{"formula": "SrAuSn3 (112) surface", "sg": "I4mm, No. 107", "xc": "GGA-PBE", "specific surface energy [J/m²]": 0.35}
{"formula": "LaOF", "sg": "F-43m", "xc": "r²SCAN", "net spin moment [Bohr magnetons per atom]": 0.00}
{"formula": "tetrarooseveltite (bismuth arsenate)", "xc": "r²SCAN", "cell volume per atom [Å³ per atom]": 12.7, "observed": "volume 12.58 Å³/atom (diffraction)"}
{"formula": "fluorite cerium dioxide", "xc": "r²SCAN", "ρ [g/cm^3]": 7.11, "cohesive energy [eV per atom]": 6.94, "observed": "density 7.22 g/cm³"}
{"formula": "SnSiS3", "sg": "P21/c", "xc": "r2SCAN+rVV10", "cell volume per atom [Å³ per atom]": 25.8}
{"formula": "Rh3Si2Te4", "sg": "P2_1/c, No. 14", "xc": "r2SCAN+rVV10", "enthalpy of formation [eV per atom]": -0.50}
{"formula": "RaAl2Ge2 (110) surface", "sg": "P4/nmm, No. 129", "xc": "r²SCAN", "specific surface energy [J/m²]": 0.65}
{"formula": "BaSc4Au4", "sg": "P4/nmm, No. 129", "xc": "r²SCAN", "cell volume per atom [Å³ per atom]": 22.9}
{"formula": "Ba2ZnCl6", "sg": "P2_1/c, No. 14", "xc": "r2SCAN+rVV10", "net spin moment [Bohr magnetons per atom]": 0.00}
{"formula": "Pb2TeO5", "sg": "C2/c, No. 15", "xc": "r2SCAN+rVV10", "enthalpy of formation [eV per atom]": -1.32}
{"formula": "NiRhSi", "sg": "P-62m, No. 189", "xc": "r²SCAN", "enthalpy of formation [eV per atom]": -0.68}
{"formula": "Mo2SbS2", "sg": "P2_1/m, No. 11", "xc": "GGA-PBEsol", "cell volume per atom [Å³ per atom]": 18.5, "observed": "volume 18.68 Å³/atom (diffraction)"}